Calculated properties

Experimentally, BLaN2 (P-1) has a = 6.613, b = 6.87, c = 7.798 Å (diffraction, on the paper's own axes). With GGA-PBEsol, we obtain for triclinic BLaN₂ [P-1] (+1.5% biaxial strain in the (010) plane) a cell parameter a of 6.650 Å, a length of lattice vector b of 6.815 Å, a cell parameter along the c axis of 7.872 Å, a crystal density of 5.852 g/cm^3, a mean NN distance of 1.711 Å and a minimum first-shell distance around La of 2.390 Å.
When FeLaO3 (Pnma) is measured, the formation enthalpy is -1351 kJ/mol (compiled experimental thermochemistry). Calculations on cubic FeLaO₃ [Pm-3m] with GGA-PBEsol yield a formation energy per atom of -2.49 eV/atom.
With GGA-PBEsol, we obtain for CoPt3Ni2 [C2/m] a N(E) within ~0.2 eV of E_F of 1.243 states/eV per atom, a spin polarization near the Fermi level of -63.08 % and a largest local spin magnetic moment μ_spin of 1.922 Bohr magnetons.
Experiment gives TaN (P-6m2) a bulk modulus of 369 GPa (powder, synchrotron XRD in a diamond anvil cell to 41 GPa). With PET-OMAD-S (machine-learned potential), we obtain for δ-TaN [Fm-3m] a K_0 of 374 GPa.
With HSE06+D3(BJ), we obtain for rhombohedral AlAsInP [R3m] (+6.75% shear strain between [1-100] and [0001]) a calculated minimum vertical band gap of 1.327 eV.
Calculations on cubic ordered HgTe₀.₂₅Se₀.₇₅ [P-43m] with Stillinger-Weber (force field) yield a mean atomic volume of 29.5 Å³ per atom.
Calculations on In4Se3S [P-3m1] (P-3m1 order with 17% unlike pairs) with PBE+D3 (remark: doubtful: it includes the strain energy of another functional's geometry) yield a formation energy per atom of -0.55 eV/atom.
Calculations on Li3CoF6 [R-3] with PET-OMat-S (machine-learned potential) yield a second-order elastic constant C44 of 31.29 GPa, a Hill-averaged Poisson ratio of 0.310, a longitudinal wave speed c_L in a polycrystal of 5.052 km s⁻¹, a transverse acoustic velocity v_T in polycrystalline form of 2.650 km s⁻¹ and a θ_D from the mean sound velocity of 406.3 K.
With HSEsol, we obtain for a 2D sheet of GeSSeSn (+2% biaxial strain in its plane) (remark: doubtful) an ionization energy of 5.17 eV.
Calculations on rhombohedral ordered Sn₀.₅Ge₀.₅Se [R-3m] (-1.2% biaxial strain in the (0001) plane) with CHGNet 0.3.0 (machine-learned potential) yield a mean atomic volume of 24.9 Å³ per atom.
Calculations on wurtzite Si₀.₅Ge₀.₅ [P6₃mc] with GFN1-xTB (tight binding) yield a longitudinal wave speed c_L in a polycrystal of 5.914 km s⁻¹, a transverse acoustic velocity v_T in polycrystalline form of 3.244 km s⁻¹ and a θ_D from the mean sound velocity of 377.7 K.
Calculations on monoclinic Co₃Li₂MoO₈ [Cc] with r²SCAN yield a largest local spin magnetic moment μ_spin of 0.810 Bohr magnetons.